Simulation summary

A7 Sb by PBE → density of states within about 0.2 eV of the Fermi level 0.063 states/eV per atom
In3Cu5O4 [C2] by PBEsol (remark: without LO-TO splitting) → highest zone-center phonon 659 cm-1
trigonal LiNaS2 [P3m1] by PBEsol → energy relative to the P63/mmc order 17.42 meV/atom
AgNiF4 [Cmmm] by r2SCAN → largest spin moment on one atom 1.341 μB
orthorhombic Co2MoB4 [Immm], +1.5% isotropic strain within the (010) plane by PET-MAD-S 1.6 (machine-learned potential) → volume 8 Å³/atom [observed: unstrained Co2MoB4 (Immm): volume = 8.34 Å³/atom (diffraction)]
cubic NbTaK2O6 [Fm-3m] by GW (G0W0@PBE) → calculated band gap 2.9 eV [observed: KTa0.5Nb0.5O3 (alloy): band gap = 3.6 eV]
tetragonal Bi2CoTi4 [I4/mcm] by PBE → largest spin moment on one atom 0.000 μB
rhombohedral BiAlO3 [R-3], +1.2% isotropic strain within the (0001) plane by HSE06@PBE → calculated band gap 4.0 eV